Q: What does PBEsol give for ordered In$_{0.5}$Ga$_{0.5}$N (space group P$\bar{4}$m2) (remark: without LO-TO splitting)?
A: The highest zone-center phonon is 611 cm-1.

Q: What does PBEsol give for NaCl-type ScSb (remark: without LO-TO splitting)?
A: The highest zone-center phonon is 221 cm-1.

Task: estimate the MACE-MPA-0 (machine-learned potential) result for Zr$_2$Ga intermetallic (space group I4/mcm) (in the Zr$_2$Ni lattice) (remark: without LO-TO splitting).
Answer: highest zone-center phonon 227 cm-1

Q: What does MACE-MPA-0 (machine-learned potential) give for BaSc$_2$SnO$_6$ (barium scandium tin oxide) (space group P4/mmm) (remark: without LO-TO splitting)?
A: The highest zone-center phonon is 667 cm-1.

Task: estimate the r2SCAN result for B2 RuTi (space group Pm$\bar{3}$m) (+2.4% [110] uniaxial strain, lateral dimensions fixed) (remark: without LO-TO splitting).
Answer: highest zone-center phonon 224 cm-1

In experiments on RuO2 (P42/mnm), the highest zone-centre phonon is 716 cm⁻¹ (rutile, single crystal, B2g, highest of Raman-active modes only, Raman scattering).
Q: What does r2SCAN give for RuO$_2$ (ruthenium oxide) (space group P4$_2$/mnm) (remark: without LO-TO splitting)?
A: The highest zone-center phonon is 712 cm-1.

Task: estimate the PET-MAD-S 1.6 (machine-learned potential) result for Be5S4Te (space group I-4m2) (remark: without LO-TO splitting).
Answer: highest zone-center phonon 634 cm-1

Q: What does PBE give for a two-dimensional structure of SnO (tin oxide) (in-plane strain: +1%, biaxial) (remark: without LO-TO splitting)?
A: The highest zone-center phonon is 497 cm-1.

Q: What does RPBE give for Mg2CdZnO4 (space group R-3m) (remark: without LO-TO splitting)?
A: The highest zone-center phonon is 575 cm-1.

Task: estimate the LDA result for fluorite-type CoSi2 (space group Fm-3m) (-0.8% biaxial strain in the (110) plane) (remark: without LO-TO splitting).
Answer: highest zone-center phonon 359 cm-1

Q: What does r2SCAN give for hexagonal K$_3$Sb (remark: without LO-TO splitting)?
A: The highest zone-center phonon is 135 cm-1.

Q: What does PBEsol give for CuLuNBr (space group P3m1) (remark: without LO-TO splitting)?
A: The highest zone-center phonon is 615 cm-1.

In the lab, KBr (Fm-3m) shows a highest zone-centre phonon of 115 cm⁻¹ (film, far-infrared transmission).
Q: What does PBEsol give for rock-salt KBr (space group Fm$\bar{3}$m) (remark: without LO-TO splitting)?
A: The highest zone-center phonon is 112 cm-1.

In experiments on BAs (zinc blende, F-43m), the highest zone-centre phonon is 698 cm⁻¹ (single crystal, 294 K, Raman spectroscopy).
Task: estimate the r2SCAN+rVV10 result for BAs (space group P3m1) (remark: without LO-TO splitting).
Answer: highest zone-center phonon 850 cm-1

Q: What does CHGNet 0.3.0 (machine-learned potential) give for CuAlCr$_4$S$_8$ (copper aluminum chromium sulfide) (space group F$\bar{4}$3m) (remark: without LO-TO splitting)?
A: The highest zone-center phonon is 320 cm-1.

Measurements on S (orthorhombic (rhombic), Fddd) find a highest zone-centre phonon of 473 cm⁻¹ (polycrystal, 300 K, Raman-active Ag internal mode, Raman scattering).
Task: estimate the rSCAN result for S (space group P3121) (remark: without LO-TO splitting).
Answer: highest zone-center phonon 490 cm-1

Task: estimate the Stillinger-Weber (force field) result for ordered Cd$_{0.5}$Hg$_{0.5}$S (space group P$\bar{4}$m2) (-2% strain applied along the [110] axis) (remark: without LO-TO splitting).
Answer: highest zone-center phonon 371 cm-1

Q: What does PET-OMat-S+D3(BJ) (machine-learned potential) give for GaIn$_3$Se$_3$S (space group P3m1) ((0001) biaxial strain, ε = +1.2%) (remark: without LO-TO splitting)?
A: The highest zone-center phonon is 269 cm-1.

Q: What does MACE-MPA-0 (machine-learned potential) give for Bi$_2$RuFeO$_6$ (bismuth ruthenium iron oxide) (space group Cm) (remark: without LO-TO splitting)?
A: The highest zone-center phonon is 549 cm-1.

Task: estimate the PET-OMat-S (machine-learned potential) result for Li3VNi3O8 (space group R-3m) (remark: without LO-TO splitting).
Answer: highest zone-center phonon 652 cm-1

Task: estimate the PBE result for Sc$_2$InN$_3$ (scandium indium nitride) (space group P$\bar{3}$m1) ((0001) biaxial strain, ε = -1.2%) (remark: without LO-TO splitting).
Answer: highest zone-center phonon 619 cm-1

Q: What does LDA give for Ba$_2$AgSb (barium silver antimonide) (space group Fm$\bar{3}$m) (remark: without LO-TO splitting)?
A: The highest zone-center phonon is 101 cm-1.

In the lab, unstrained Si (4-layer polytype, P63/mmc) shows a highest zone-centre phonon of 516 cm⁻¹ (powder, Raman at room temperature).
Q: What does optB86b-vdW give for 2H-Si ((0001) biaxial strain, ε = +1.5%) (remark: without LO-TO splitting)?
A: The highest zone-center phonon is 494 cm-1.

Q: What does LDA give for ZnZr$_2$ intermetallic (space group I4/mmm) (remark: without LO-TO splitting)?
A: The highest zone-center phonon is 199 cm-1.

Q: What does PET-OMAD-S (machine-learned potential) give for cubic TiS$_2$ (space group Fd$\bar{3}$m) (at p = 8 GPa) (remark: without LO-TO splitting)?
A: The highest zone-center phonon is 403 cm-1.

Task: estimate the PET-OMAD-S (machine-learned potential) result for ordered GeS$_{0.25}$Se$_{0.75}$ (space group P4/mmm) (remark: without LO-TO splitting).
Answer: highest zone-center phonon 187 cm-1

Q: What does PET-OMAD-S+D3(BJ) (machine-learned potential) give for chalcopyrite AgAlSe2 (space group I-42d) (remark: without LO-TO splitting)?
A: The highest zone-center phonon is 363 cm-1.

Task: estimate the PBE+D3(BJ) result for ZnSiN$_2$ (space group R3m) ((0001) biaxial strain, ε = -0.8%) (remark: without LO-TO splitting).
Answer: highest zone-center phonon 1016 cm-1

Q: What does PBEsol give for thortveitite-type In2Ge2O7 (space group C2/m) (remark: without LO-TO splitting)?
A: The highest zone-center phonon is 979 cm-1.

Task: estimate the PBE result for Mg2Pb (space group Fm-3m) (-2% uniaxial strain along [110]) (remark: without LO-TO splitting).
Answer: highest zone-center phonon 234 cm-1

Q: What does PW91 give for CoF2 (space group P42/mnm) (+1.6% biaxial strain in the (001) plane) (remark: without LO-TO splitting)?
A: The highest zone-center phonon is 444 cm-1.

Q: What does MACE-MPA-0 (machine-learned potential) give for ordered Ga$_{0.2}$Al$_{0.8}$As (space group Cm) (remark: without LO-TO splitting)?
A: The highest zone-center phonon is 338 cm-1.